compound	symmetry	case	theory	remark	result	experiment
GaAl₂C	P6₃/mmc, No. 194	Si_Ga center, 25% Si substitution	PBEsol	-	average DOS within approximately ±0.4 eV of the Fermi level 0.230 states/eV per atom	-
Hf₂V₃Rh	R3̄m, No. 166	Sc_Hf center, 1 of 8 replaced	r²SCAN	doubtful: the average over energy may be far from the value at the Fermi level itself, and can even change the other way	average DOS within approximately ±0.4 eV of the Fermi level 0.884 states/eV per atom	-
PdAl₅	I4/mcm, No. 140	Ni_Pd center, 1 of 8 replaced	HSE06	-	average DOS within approximately ±0.4 eV of the Fermi level 0.219 states/eV per atom	-
Mg₈In₆AlCd	I4/mmm, No. 139	-	rMGGAC	-	average DOS within approximately ±0.4 eV of the Fermi level 0.347 states/eV per atom	-
L12 VCo₃	-	-	TASK	-	average DOS within approximately ±0.4 eV of the Fermi level 0.856 states/eV per atom	-
HfZrTi₂N₄	P4mm, No. 99	Nb_Ti center (site 2 of 2), 1 of 8 replaced	r2SCAN+SOC	-	average DOS within approximately ±0.4 eV of the Fermi level 0.378 states/eV per atom	-
ZrV₃C₄	R3̄m, No. 166	neutral Va_V center (site 1 of 2), 32-atom supercell	r2SCAN+SOC	-	average DOS within approximately ±0.4 eV of the Fermi level 0.410 states/eV per atom	-
TiRhAs	Pnma, No. 62	Zr_Ti center, 25% Zr substitution	optPBE-vdW	doubtful: the average over energy may be far from the value at the Fermi level itself, and can even change the other way	average DOS within approximately ±0.4 eV of the Fermi level 0.453 states/eV per atom	-
Si4C	Imm2	Bi substituting for Si (site 2 of 5), 1 in 40	r²SCAN	-	average DOS within approximately ±0.4 eV of the Fermi level 0.098 states/eV per atom	-
pentavanadium octasulfide (V₅S₈)	C2/m, No. 12	In_V center (site 3 of 3), 1 of 10 replaced	PBEsol	doubtful: the cells may be in different spin or electronic states, so their differences needn't come from the stated change	average DOS within approximately ±0.4 eV of the Fermi level 0.656 states/eV per atom	-
SrPd2Bi2	P-1	-	vdW-DF3-opt2	-	average DOS within approximately ±0.4 eV of the Fermi level 0.469 states/eV per atom	-
IrNi₃Ge₂	Pmc2₁, No. 26	neutral v_Ni center (4-fold site), 24-atom supercell	r²SCAN	-	average DOS within approximately ±0.4 eV of the Fermi level 0.415 states/eV per atom	-
SiTe	R-3m	Ni substituting for Si, 1 in 14	LDA	-	average DOS within approximately ±0.4 eV of the Fermi level 0.310 states/eV per atom	-
La₂NiIn₁₀	I4/mmm, No. 139	-	vdW-DF-cx	doubtful	average DOS within approximately ±0.4 eV of the Fermi level 0.490 states/eV per atom	-
ZrTi₂N₃	P3̄m1, No. 164	P_N center (site 4 of 4), 1 of 24 replaced	PBEsol	-	average DOS within approximately ±0.4 eV of the Fermi level 0.383 states/eV per atom	-
Ti₃NbGe₈	C222, No. 21	Hf_Ti center (site 2 of 2), 1 of 6 replaced	r2SCAN+SOC	-	average DOS within approximately ±0.4 eV of the Fermi level 0.306 states/eV per atom	-
Cu3SbSe4	I-42m	P substituting for Sb, 1 in 4	AM05	-	average DOS within approximately ±0.4 eV of the Fermi level 0.325 states/eV per atom	-
PtNi₆Ge	P6̄m2, No. 187	neutral Nᵢ center, 24-atom supercell	r²SCAN	-	average DOS within approximately ±0.4 eV of the Fermi level 1.008 states/eV per atom; spin polarization near EF -39.95 %; largest local magnetic moment (spin contribution) 0.524 Bohr magnetons	-
Nb₂MoWO₁₀	P4̄m2, No. 115	-	r2SCAN+rVV10	-	average DOS within approximately ±0.4 eV of the Fermi level 0.297 states/eV per atom	-
TaNb₁₁	P2/m, No. 10	-	SOGGA11	-	average DOS within approximately ±0.4 eV of the Fermi level 1.438 states/eV per atom	-
Mg₂LaSi₂	P4/mmm, No. 123	Pb_Si center, 1 of 16 replaced	PBEsol	-	average DOS within approximately ±0.4 eV of the Fermi level 0.352 states/eV per atom	-
HfMoSi	Pnma, No. 62	neutral Cᵢ center, 24-atom supercell	TM	-	average DOS within approximately ±0.4 eV of the Fermi level 0.483 states/eV per atom	-
γ′-trinickel aluminide	-	-	HSE06	-	average DOS within approximately ±0.4 eV of the Fermi level 0.239 states/eV per atom; spin polarization near EF 5.41 %; largest local magnetic moment (spin contribution) 0.522 Bohr magnetons	ordered moment 0.075 μB (cubic Cu3Au type (L1_2), for Ni, magnetisation)
Sc₅Te₃	P6₃/mcm, No. 193	Zr_Sc center (5-fold site), 1 of 20 replaced	PBEsol	-	average DOS within approximately ±0.4 eV of the Fermi level 0.876 states/eV per atom	-
MgIn₅Se₈	I4̄m2, No. 119	-	PBEsol	-	average DOS within approximately ±0.4 eV of the Fermi level 0.212 states/eV per atom	-
Rh₃Te₈	R3̄, No. 148	I_Te center (4-fold site), 1 of 24 replaced	PBEsol	-	average DOS within approximately ±0.4 eV of the Fermi level 0.358 states/eV per atom	-
CaCuPtGe2	I-4m2	-	r²SCAN	-	average DOS within approximately ±0.4 eV of the Fermi level 0.419 states/eV per atom	-
BaPd2Ga	Pmmn	-	r2SCAN+SOC	-	average DOS within approximately ±0.4 eV of the Fermi level 0.361 states/eV per atom	-
AlB2-type manganese diboride	P6/mmm, No. 191	In_Mn center, 1 of 8 replaced	r2SCAN+SOC	-	average DOS within approximately ±0.4 eV of the Fermi level 0.242 states/eV per atom; net spin magnetization integrated over the cell 3.316 Bohr magnetons; largest local magnetic moment (spin contribution) 3.426 Bohr magnetons; magnitude of the largest atomic orbital magnetic moment 0.006 Bohr magnetons	-
SrNbIr₂Al	I4̄m2, No. 119	Zr_Nb center, 1 of 5 replaced	LDA	-	average DOS within approximately ±0.4 eV of the Fermi level 0.755 states/eV per atom	-
CuInCr4S8	F-43m	-	r²SCAN	-	average DOS within approximately ±0.4 eV of the Fermi level 0.155 states/eV per atom; spin polarization near EF 75.16 %; largest local magnetic moment (spin contribution) 3.019 Bohr magnetons	ordered moment 2.54 μB (A-site ordered spinel (breathing pyrochlore), for Cr, 2 K, powder neutron diffraction)
Ge3Si	R-3	Mn substituting for Si, 1 in 16	r²SCAN	-	average DOS within approximately ±0.4 eV of the Fermi level 0.122 states/eV per atom; spin polarization near EF 8.84 %; net spin magnetization integrated over the cell 3.731 Bohr magnetons; largest local magnetic moment (spin contribution) 3.687 Bohr magnetons	-